Simulation summary

Formula & Space group & Case & Method & Remark & Result & expt. \\
\hline
MgGeN$_{2}$ & P3m1 & substitutional Si on the Ge site, 1 of 9 replaced & PBE & - & substitutional energy -1.7 eV & - \\
Si3N4 & - & (0001) film, about 7 Å thick, with Sb for the outermost N & HSE06@PBE & - & valence band maximum below the vacuum level 5.7 eV & - \\
M'-type YTaO$_{4}$ & - & neutral vacant Y site, 24-site supercell & HSE06@PBE & - & calculated maximum gap around the Fermi energy 3.353 eV; calculated HOMO-LUMO energy gap ΔE$_{HL}$ 1.635 eV; total spin magnetic moment of the cell 3 Bohr magnetons; largest single-site spin moment (m$_{max}$) 0.324 Bohr magnetons & undoped YTaO4 (P2/c): band gap 5.1 eV (powder, absorption edge and luminescence excitation) \\
ordered CoNiGe$_{0.5}$Si$_{1.5}$ & Amm2 & - & AM05 & - & magnetization M 0.0 μB per atom & - \\
Mg4Se3Te & Cm & (010) surface, 6.5 Å film & PBEsol & - & average distance from each atom to its closest neighbor 2.548 angstrom; film thickness t from the outermost nuclear positions 4.958 angstrom; minimum distance between any two atoms 2.491 angstrom & - \\
TaNbO$_{5}$ & P2/m & - & PBE & - & formation energy from the elements -2.7 eV atom⁻¹ & - \\
ZrSnSe$_{4}$ & P$\bar{3}$m1 & neutral vacant Se site (site 1 of 4), 36-atom simulation cell, with respect to the elemental phases & LDA & doubtful: it includes the strain energy of another functional's geometry & formation energy E$_{f}$ 1.3 eV & - \\
Tl4CdOCl4 & I4/mmm & neutral Tl vacancy, 30-atom cell & rev-vdW-DF2 & - & mean outward displacement of first-shell atoms from the defect site 0.237 angstrom; maximum displacement of a host atom from its unrelaxed position 0.497 angstrom & - \\
Al$_{6}$P$_{2}$NAs$_{3}$ & P31m & - & PBE+U & - & calculated maximum gap around the Fermi energy 0.712 eV; calculated HOMO-LUMO energy gap ΔE$_{HL}$ 0.712 eV & - \\
Cd5S4Te & R3m & (11-20) surface, 8.4 Å film & LDA & - & electron affinity (EA) 4.4 eV & - \\
ordered Ga$_{0.5}$Al$_{0.5}$N & Pmc2$_{1}$ & - & PBE & - & lattice constant a 3.173 angstrom; b-axis length 5.487 angstrom; unit-cell parameter c 5.142 angstrom & - \\
ordered Cd$_{0.5}$Zn$_{0.5}$Te & P3m1 & neutral vacant Cd site, 36-atom simulation cell, with respect to the elemental phases & PBEsol & - & formation energy E$_{f}$ 2.1 eV & - \\
LaYTa$_{2}$O$_{8}$ & P2 & substitutional P on the O site (site 2 of 4), 1 of 16 replaced & PBE & - & calculated maximum gap around the Fermi energy 1.250 eV; calculated HOMO-LUMO energy gap ΔE$_{HL}$ 0.354 eV & - \\
Ag$_{3}$In$_{2}$BiO$_{6}$(010) surface & C2/m & slab thickness = 5.1 Å & PBEsol & - & average distance from each atom to its closest neighbor 2.052 angstrom; film thickness t from the outermost nuclear positions 3.424 angstrom; minimum distance between any two atoms 2.005 angstrom & - \\
NbS2 & P42/mnm & (101) surface, 8.7 Å film & AM05 & doubtful: it includes the strain energy of another functional's geometry & specific surface energy 0.3 J/m² & - \\
InGaAlAs$_{3}$ & Cm & substitutional Sn on the Ga site (site 2 of 2), 1 of 6 replaced & revPBE+D3(BJ) & doubtful: it includes the strain energy of another functional's geometry & substitutional energy 1.3 eV & - \\
Rh2O3(II)-type In$_{2}$O$_{3}$ & - & - & PBE & - & formation energy from the elements -1.5 eV atom⁻¹ & In2O3 (cubic, Ia-3): formation enthalpy -925.79 kJ/mol (298.15 K) \\
ordered AlP$_{0.25}$As$_{0.5}$Sb$_{0.25}$(11$\bar{2}$0) surface & P3m1 & slab thickness = 6.1 Å & PBE0@PBE & - & calculated electronic band gap 2.0 eV & - \\
ordered In$_{0.75}$Al$_{0.25}$N & P3m1 & substitutional C on the N site (site 3 of 4), 25% C-doped & PBEsol & doubtful & total spin magnetic moment of the cell 0.210 Bohr magnetons; largest single-site spin moment (m$_{max}$) 0.095 Bohr magnetons & - \\
PbSnS$_{2}$(100) surface & C2/m & slab thickness = 20.6 Å & PBEsol & - & specific surface energy 0.4 J/m² & - \\
L12 AlFe$_{3}$ & Pm$\bar{3}$m & neutral vacant Fe site, 32-atom supercell, Fe-rich conditions & SevenNet-l3i5 (machine-learned potential) & - & formation energy E$_{f}$ 1.7 eV & - \\
CrNiTe$_{2}$(010) surface & Imm2 & slab thickness = 11.4 Å & PBE & - & magnetization M 0.8 μB per atom & - \\
low quartz (SiO$_{2}$) & - & (10$\bar{1}$0) slab, slab thickness = 11.6 Å & Tersoff (force field) & - & specific surface energy 2.5 J/m² & surface energy 1.03 J/m² (quartz, single crystal, (10-10) face, fracture surface energy) \\
ordered Ge$_{0.5}$Si$_{2.5}$N$_{4}$ & I$\bar{4}$ & substitutional C on the N site (next to 1 Ge and 2 Si), 1 of 16 replaced & LAK & doubtful: it includes the strain energy of another functional's geometry & substitutional energy 3.0 eV & - \\
ordered Sc$_{0.5}$Al$_{0.25}$In$_{0.25}$N & P2/m & - & PBEsol & - & D$_{calc}$ 5.494 g/cm³; average distance from each atom to its closest neighbor 2.175 angstrom; lattice constant a 5.429 angstrom; b-axis length 3.135 angstrom; unit-cell parameter c 10.37 angstrom; cell angle beta (conventional cell) 99.92 deg & - \\
ordered Pt$_{2}$Ge$_{0.5}$Si$_{0.5}$(100) surface & C2/m & slab thickness = 13.3 Å & r²SCAN+SOC & - & WF 5.0 eV & - \\
MgSnI$_{4}$Br$_{2}$ & - & atomically thin sheet & PBE+D3 & doubtful: it includes the strain energy of another functional's geometry & alloy formation energy referenced to the corresponding MgSnBr$_{6}$ and MgSnI$_{6}$ sheets 1.664 meV per atom & - \\
wurtzite InSb & P63mc & (11-20) surface, 4.7 Å film & PBE & - & electron affinity (EA) 3.6 eV & InSb (phase not stated): electron affinity 4.59 eV (77 K) \\
Au$_{2}$O$_{3}$ & Fdd2 & - & HSE06@PBE & - & calculated electronic band gap 2.4 eV & - \\
MgCdAsCl(11$\bar{2}$0) surface & P3m1 & slab thickness = 4.4 Å & PBEsol & - & electron affinity (EA) 4.1 eV & - \\
NaCu$_{2}$ & Fd$\bar{3}$m & neutral vacant Cu site, 48-site supercell & r2SCAN & - & average DOS within approximately ±0.4 eV of the Fermi level 0.263 states/eV per atom & - \\
AlW$_{2}$Mo$_{3}$ & Pm & - & EAM (force field) & - & modulus of rigidity (Hill average) 97.22 GPa; aggregate Young's modulus Y (VRH) 253.7 GPa; largest normal-mode wavenumber at the simulation cell's Brillouin-zone center 305.4 cm^-1; E$_{mix}$ (ref. WMo and AlMo, both P2/m) 107.4 meV per atom; ν$_{VRH}$ 0.304; isotropic aggregate V$_{P}$ 5.449 km s⁻¹ & - \\